DFT results

- Ta6NiPt (Pm-3): PBEsol lowest optical phonon at the zone centre (negative if imaginary) 94.44 cm⁻¹
- Ba4Pd3PtTe4 (C2): r2SCAN hole mass (harmonic mean over directions) 0.171 m_e, shear modulus (Hill average) 24.52 GPa, Young's modulus (Hill average) 64.47 GPa, highest zone-centre vibration of the computed cell 160.5 cm⁻¹, energy of mixing from BaPdTe and BaPtTe in the I41md structure 1.069 meV/atom, Poisson's ratio (Hill average) 0.315
- cubic AuPbSb (F-43m, No. 216): MS-B86bl volume 27 Å³/atom
- Li2NaInCl6 (R3): PBEsol bulk modulus 27 GPa
- rhombohedral SrCaPt3Zn (R3m, No. 160), P = 10 GPa: PBEsol volume 17 Å³/atom
- cubic TiOsIrAl (F-43m, No. 216): PBEsol (remark: without LO-TO splitting) highest zone-center phonon 333 cm-1
- hexagonal Ti3CuN (P6_3/mmc, No. 194): PBEsol density of states within about 0.2 eV of the Fermi level 0.798 states/eV per atom, shear modulus (Hill average) 77.71 GPa, Young's modulus (Hill average) 199.7 GPa, elastic constant C11 299.5 GPa, elastic constant C12 95.84 GPa, elastic constant C13 75.62 GPa
- orthorhombic magnesium aluminium oxide (MgAl2O4) (Cmcm, No. 63), +1% strain along the [001] axis, no transverse cell relaxation: r2SCAN mean distance to the nearest neighbour 1.905 Å, shortest distance from Mg to its first shell of neighbours 2.020 Å, longest distance from Mg to its first shell of neighbours 2.207 Å
- orthorhombic Fe4BiAs (Imma, No. 74): HSE06 volume 17 Å³/atom
- monoclinic SrPdO3 (C2/m, No. 12), (010) biaxial strain, ε = +1%: PBEsol energy relative to the unstrained cell 1.815 meV/atom, mean in-plane stress, positive in tension 2.153 GPa
- triclinic AgCuZnSiTeSe3 (P1, No. 1): HSE06 density 5.369 g/cm³, mean distance to the nearest neighbour 2.412 Å, lattice constant a 5.797 Å, lattice constant b 5.863 Å, lattice constant c 7.012 Å, mean distance from Se to its 4 nearest neighbours 2.482 Å
- trigonal Ba3Au2Zn2As4 (P-3m1, No. 164): PBEsol (remark: doubtful: differences from other cells or methods may come from unequal k-meshes, smearings or other settings) lowest optical phonon at the zone centre (negative if imaginary) 31.70 cm⁻¹
- B2SbAs (P-4m2): RPA@r²SCAN energy of mixing from BAs and BSb in the F-43m structure 51.59 meV/atom
- orthorhombic Be3SO2 (Cmc2_1, No. 36): PBEsol bulk modulus 162 GPa
- triclinic BaCu2GeS3Se (P1, No. 1), (100) biaxial strain, ε = -2%: HSE06 calculated band gap 1.8 eV
- high-pressure clinoenstatite (magnesium metasilicate) (C2/c, No. 15), P = 4 GPa: rigid-ion Morse (force field) volume 10 Å³/atom [experimental value: MgSiO3 (Pbca) at ambient pressure: volume 10.39 Å³/atom (diffraction)]
- trigonal Y3PdHg2 (P-3m1, No. 164): HSE06 lowest optical phonon at the zone centre (negative if imaginary) 29.15 cm⁻¹
- tetragonal Zr2InAl (P4/mmm, No. 123), (100) biaxial strain, ε = +0.5%: HSE06 calculated band gap 0.0 eV
- cubic V3Cr (Fm-3m, No. 225): r2SCAN density of states within about 0.2 eV of the Fermi level 1.403 states/eV per atom, mean Fermi velocity 3.993 10⁵ m/s
- monoclinic magnesium metavanadate (MgV2O6) (C2/m, No. 12), P = 16 GPa: r2SCAN (remark: without LO-TO splitting) highest zone-center phonon 976 cm-1 [experimental value: MgV2O6 (C2/m) at ambient pressure: highest zone-centre phonon 925 cm⁻¹ (powder, Raman)]
- Ti2NbV2Fe (C2/m): HSE06 lowest optical phonon at the zone centre (negative if imaginary) 127.6 cm⁻¹
- tetragonal Sr2AlO3H (I4mm, No. 107), (110) biaxial strain, ε = -3%: r2SCAN volume 12 Å³/atom
- tetragonal Cu2GaAlSe4 (I-42m, No. 121): PBEsol elastic constant C33 97.35 GPa, elastic constant C44 40.19 GPa, Poisson's ratio (Hill average) 0.321, longitudinal speed of sound in a polycrystal 4.616 km/s, transverse speed of sound in a polycrystal 2.368 km/s, elastic Debye temperature 284.6 K
- tetragonal BaAl2Te4 (I422, No. 97): TPSS (remark: doubtful: it includes the strain energy of another functional's geometry) formation energy -0.9 eV/atom
- CuPt-ordered Ga2SbAs, (1,1) superlattice: r2SCAN mean lattice thermal conductivity at 300 K 23.61 W/(m K), lattice thermal conductivity across the c axis at 300 K 24.60 W/(m K), lattice thermal conductivity along the c axis at 300 K 21.63 W/(m K), mean lattice thermal conductivity at 300 K with a single isotope of each element 24.16 W/(m K)
- tetragonal Rh2PdGa (I4/mmm, No. 139): r2SCAN density of states within about 0.2 eV of the Fermi level 1.232 states/eV per atom, mean Fermi velocity 2.357 10⁵ m/s, Drude plasma energy (mean over directions) 4.156 eV, Drude plasma energy (in the basal plane) 4.216 eV, Drude plasma energy (along c) 4.033 eV, resistivity times mean free path, ρλ (mean over directions) 8.860 10⁻¹⁶ Ω m²
- rhombohedral La2PtS (R-3m, No. 166): PBEsol elastic Debye temperature 206.1 K
- diamond (carbon), (110) biaxial strain, ε = +1.2%: AIREBO (force field) energy relative to the unstrained cell 6.646 meV/atom, mean in-plane stress, positive in tension 15.26 GPa
- tetragonal sodium metagallate (NaGaO2) (I-42d, No. 122), (100) in-plane biaxial strain of -3%, no out-of-plane cell relaxation: PBEsol energy relative to the unstrained cell 13.19 meV/atom, mean in-plane stress, positive in tension -5.802 GPa
- hexagonal Sc3AgAl3Ge2 (P-62m, No. 189): PET-OMAD-S (machine-learned potential) (remark: without LO-TO splitting) highest zone-center phonon 331 cm-1
- monoclinic K2NaInBr4 (P2/m, No. 10): r²SCAN+SOC calculated band gap 3.3 eV
- Li4AuCl3 (Pm-3m): PBEsol electron effective mass 0.43 m_e